Calculated properties

| formula | symmetry | case | functional | remark | result | experimental value |
|---|---|---|---|---|---|---|
| C1 Cd1 Ti2 | R3m | - | rev-vdW-DF2 | - | density of states N(E) averaged over approximately EF ± 0.2 eV 0.650 states/eV per atom; mean Fermi velocity ⟨vF⟩ 2.877 10⁵ m/s | - |
| MoAs | P-6m2 | -2% uniaxial strain along [0001] | HSEsol+SOC | - | density of states N(E) averaged over approximately EF ± 0.2 eV 0.360 states/eV per atom; mean Fermi velocity ⟨vF⟩ 6.476 10⁵ m/s | - |
| Ga1 Hf1 Ta1 Zn1 | I-4m2 | - | MS-B86bl | - | density of states N(E) averaged over approximately EF ± 0.2 eV 0.550 states/eV per atom; mean Fermi velocity ⟨vF⟩ 4.855 10⁵ m/s | - |
| AuSbSe2 | R-3m | - | GAM | - | density of states N(E) averaged over approximately EF ± 0.2 eV 0.284 states/eV per atom; mean Fermi velocity ⟨vF⟩ 5.465 10⁵ m/s | - |
| Au1 Ti3 | I4/mmm | - | optB88-vdW | - | density of states N(E) averaged over approximately EF ± 0.2 eV 1.428 states/eV per atom | - |
| CsBiN | C2/m | +2% biaxial strain in the (010) plane, other dimensions held | HSE06 | doubtful: it relaxed to a cell whose proportions differ from the given one's by over 8% | density of states N(E) averaged over approximately EF ± 0.2 eV 0.506 states/eV per atom; E(ε) − E(0) 1.408 meV per atom; average in-plane stress (tensile positive) 0.266 GPa | - |
| Co2 Dy1 Ti2 | I4/mmm | +1.5% strain along the [100] axis, no transverse cell relaxation | r2SCAN | doubtful | density of states N(E) averaged over approximately EF ± 0.2 eV 1.080 states/eV per atom | - |
| C2 In1 Mn2 | Cmmm | - | AM05 | not the ground state | density of states N(E) averaged over approximately EF ± 0.2 eV 0.561 states/eV per atom; spin polarisation near the Fermi level -35.32 %; largest local spin magnetic moment μ_spin 2.858 Bohr magnetons | - |
| Al1 Hg1 Sc2 | Fm-3m | - | MS0 | - | density of states N(E) averaged over approximately EF ± 0.2 eV 0.693 states/eV per atom; mean Fermi velocity ⟨vF⟩ 3.530 10⁵ m/s | - |
| B2 Se1 Te1 Zr4 | P-6m2 | - | WC | - | density of states N(E) averaged over approximately EF ± 0.2 eV 0.512 states/eV per atom | - |
| Mg1 Sc1 Y2 | P4/mmm | - | MS-B86bl | - | density of states N(E) averaged over approximately EF ± 0.2 eV 1.585 states/eV per atom; mean Fermi velocity ⟨vF⟩ 1.683 10⁵ m/s | - |
| full-Heusler Co2FeAl | - | ε_biax = -3% in the (001) plane | rMS-RPBEl | - | density of states N(E) averaged over approximately EF ± 0.2 eV 0.207 states/eV per atom; mean Fermi velocity ⟨vF⟩ 7.322 10⁵ m/s; spin polarisation near the Fermi level 97.00 %; largest local spin magnetic moment μ_spin 2.779 Bohr magnetons | CoFe0.5Al0.5 (Pm-3m): ordered moment = 2.68 μB (film, 10 nm, for Fe, 300 K, XMCD sum rules) |
| In1 Ru1 Zn1 Zr1 | F-43m | - | r²SCAN-L | - | density of states N(E) averaged over approximately EF ± 0.2 eV 0.850 states/eV per atom; mean Fermi velocity ⟨vF⟩ 3.102 10⁵ m/s | - |
| Mn1 O6 Se1 Sr2 | I4/m | - | EV93 | not the ground state | density of states N(E) averaged over approximately EF ± 0.2 eV 0.034 states/eV per atom; spin polarisation near the Fermi level 78.64 %; largest local spin magnetic moment μ_spin 2.867 Bohr magnetons | - |
| ScTi3 | Cmcm | - | HSE12s | - | density of states N(E) averaged over approximately EF ± 0.2 eV 0.577 states/eV per atom | - |
| Ag1 Au2 Zn4 | R-3m | in the unit cell of Au2CuZn4 | PBEsol | - | density of states N(E) averaged over approximately EF ± 0.2 eV 0.249 states/eV per atom | - |